First-principles data

According to PBE, tetragonal ScAlN2 (space group P4/mmm) (under biaxial strain of +2% in the (001) plane, other dimensions fixed) (remark: without LO-TO splitting) has a highest Γ-point phonon frequency of 602 cm^-1.

At the PBEsol level, rhombohedral Li8SnO6 (space group R-3) (remark: without LO-TO splitting) shows a highest Γ-point phonon frequency of 633 cm^-1.

According to PBE+D3(BJ), FeS (space group P4/nmm) (remark: without LO-TO splitting) has a highest Γ-point phonon frequency of 419 cm^-1.

At the PET-MAD-S 1.6 (machine-learned potential) level, hexagonal WRuN2 (space group P6_3/mmc) (remark: without LO-TO splitting) shows a highest Γ-point phonon frequency of 580 cm^-1.

According to rigid-ion Morse (force field), Cu2O (space group Pn-3m) (+2.4% biaxial strain in the (111) plane) (remark: without LO-TO splitting) has a highest Γ-point phonon frequency of 675 cm^-1. When unstrained Cu2O (Pn-3m) is measured, the highest zone-centre phonon is 79 meV (Γ4- (Γ15-) mode).

At the SevenNet-0 (machine-learned potential) level, a 2D sheet of SnSe (both in-plane lattice constants changed by +1.2%) (remark: without LO-TO splitting) shows a highest Γ-point phonon frequency of 153 cm^-1.

At the SevenNet-l3i5 (machine-learned potential) level, PdNi (space group Pmmn) (remark: without LO-TO splitting) shows a highest Γ-point phonon frequency of 257 cm^-1.

At the PBE level, rhombohedral BiP (space group R3m) (remark: without LO-TO splitting) shows a highest Γ-point phonon frequency of 216 cm^-1.

At the PBE level, trigonal Li2SnN2 (space group P-3m1) (remark: without LO-TO splitting) shows a highest Γ-point phonon frequency of 557 cm^-1.

According to r²SCAN, tetragonal Th2BiN2 (space group I4/mmm) (at p = 1 GPa) (remark: without LO-TO splitting) has a highest Γ-point phonon frequency of 552 cm^-1.

According to PET-OMat-S (machine-learned potential), orthorhombic GeMoCSn (space group Pmm2) (remark: without LO-TO splitting) has a highest Γ-point phonon frequency of 586 cm^-1.

According to PBE, zircon-type LuVO4 (remark: without LO-TO splitting) has a highest Γ-point phonon frequency of 883 cm^-1. As measured, it has a highest zone-centre phonon of 901 cm⁻¹ (Raman).

According to PET-OMat-S (machine-learned potential), monoclinic Si4GeSn3 (space group Cm) (remark: without LO-TO splitting) has a highest Γ-point phonon frequency of 400 cm^-1.

At the PBE level, cubic Al4SbAs3 (space group P-43m) (under biaxial strain of +1.5% in the (001) plane, other dimensions fixed) (remark: without LO-TO splitting) shows a highest Γ-point phonon frequency of 366 cm^-1.

At the PBEsol level, hexagonal Lu2ScAlO6 (space group P-6m2) (remark: without LO-TO splitting) shows a highest Γ-point phonon frequency of 805 cm^-1.

At the PBEsol level, hexagonal ZnTe (space group P6_422) ((0001) plane strained biaxially by +0.75%) (remark: without LO-TO splitting) shows a highest Γ-point phonon frequency of 202 cm^-1. As measured, unstrained ZnTe (F-43m) has a highest zone-centre phonon of 176.8 cm⁻¹ (inelastic neutron scattering at room temperature).